Simulation summary

| Crystal | Space group | Case | Functional | Remark | Result | measured |
|---|---|---|---|---|---|---|
| Hg2Zn3S2Te3 | Imm2 | - | PBEsol | without LO-TO splitting | top zone-centre optical mode 267 cm^-1 | - |
| ZrTiSi | P-62m | - | PET-MAD-S 1.6 (machine-learned potential) | without LO-TO splitting | top zone-centre optical mode 414 cm^-1 | - |
| PtPd5 | Cmmm | - | AM05 | - | calculated VBM–CBM gap 0.00 eV | - |
| Ti6Nb4CoPd | I4/mmm | - | PBEsol | - | average volume per atom 15.8 Å³ per atom | - |
| hcp Al | - | - | r²SCAN | - | density of states N(E) averaged over approximately EF ± 0.2 eV 0.385 states/eV per atom; Fermi-surface average of vF 15.34 10⁵ m/s; isotropically averaged Drude plasma energy 12.73 eV; unscreened plasma energy in the basal plane 12.47 eV; free-carrier plasma energy in the c direction 13.22 eV; direction-averaged resistivity scaling figure of merit (ρ0λ) 4.938 10⁻¹⁶ Ω m² | Al (Fm-3m): plasma energy 15.2 eV (from fit of measured dielectric function to free-electron model, optical), plasma energy 14.8 eV, plasma energy 12.5 eV (Drude fit to optical data), product of resistivity and mean free path 7.6 10⁻¹⁶ Ω m² (single crystal, by Fuchs' model, residual resistivity against thickness) |
| NaBaAgSnTeS3 | P1 | - | r²SCAN | - | static dielectric constant κ 12.4 | - |
| PdZnSb2 | P-3m1 | - | SevenNet-l3i5 (machine-learned potential) | - | bulk modulus B 72 GPa | - |
| MoVS2Se2 | P3m1 | at 3 GPa | HSE06+D3(BJ) | - | average volume per atom 16.8 Å³ per atom | - |
| LiZn2AlSe4 | I-4 | - | r²SCAN | - | mass per unit volume 4.387 g/cc; avg. NN distance rNN 2.429 angstrom; a-axis length 5.648 angstrom; length of lattice vector c 11.40 angstrom; average nearest-neighbor distance at the 4-coordinate Zn site 2.462 angstrom | - |
| Mn2CSb | P63/mmc | - | mBEEF | - | heat of formation 0.08 eV/atom | - |
| PbCdSn2Se4 | P2/m | +1.5% [100] uniaxial strain, lateral dimensions fixed | PET-MAD-S 1.6 (machine-learned potential) | - | lowest zone-centre optic mode frequency (negative when imaginary) -30.64 cm^-1 | - |
| Mg2HgN2 | C2/m | - | LDA | - | conduction-band effective mass 0.26 m₀ | - |